Simulation summary

compound & symmetry & case & theory & remark & result & experiment \\
\hline
ordered AlAs0.5P0.5 & R-3m & - & MACE-MPA-0 (machine-learned potential) & without LO-TO splitting & highest phonon wavenumber at q = 0 (without LO–TO splitting) 286 cm⁻¹ & - \\
ordered Sn0.5Si0.5O2 & P21 & - & MACE-MPA-0+D3(BJ) (machine-learned potential) & - & B0 29 GPa & - \\
ordered AlSe0.5S0.5 & R3m & - & PBE+D3(BJ) & - & elastic stiffness constant C13 10.12 GPa; elastic stiffness constant C33 36.15 GPa; elastic stiffness constant C44 8.85 GPa & - \\
ZrPdS4 & P2/m & - & r²SCAN+rVV10 & - & average volume per atom 20.6 Å3/atom & - \\
ZrNb4C2N3 & R3m & - & DFT (LDA) & - & density of states within about 0.2 eV of the Fermi energy 0.405 states/eV per atom & - \\
CsCl-type YZn & - & under biaxial strain of +1% in the (111) plane & DFT-PBEsol & - & cell length a 3.537 Å; ρ_calc 5.790 g/cm3; ⟨dNN⟩ 3.032 Å; minimum distance from Zn to its nearest neighbors 3.032 Å; longest Zn–X distance (X = first-shell neighbor) 3.074 Å; lattice strain perpendicular to the (111) planes -0.530 % & unstrained YZn (Pm-3m): a = 3.577 Å \\
NiCuZn2 & Pmmm & - & AM05 & - & formation energy from the elements -0.18 eV per atom & - \\
BaSrZr2O6 & Fm-3m & - & PET-OMat-S (machine-learned potential) & - & G_VRH 90.72 GPa; modulus of elasticity (Hill average) 226.5 GPa; elastic stiffness constant C11 296.1 GPa; elastic stiffness constant C12 76.78 GPa; elastic stiffness constant C44 79.89 GPa; ν_VRH 0.248 & - \\
ordered Ga1.5Al0.5O3 & R3 & - & SevenNet-l3i5 (machine-learned potential) & - & formation energy from the elements -2.11 eV per atom & - \\
WGeO4 & P4/mmm & - & DFT (LDA) & - & softest optical mode frequency at q = 0 (negative if unstable) 139.2 cm⁻¹ & - \\
Eu3Pt7C2 & R-3m & - & PBE+U & - & formation energy from the elements -0.35 eV per atom & - \\
ordered Hg0.125Zn0.875Te & Pm & under biaxial strain of +3% in the (010) plane & DFT-r2SCAN & - & average volume per atom 30.5 Å3/atom & - \\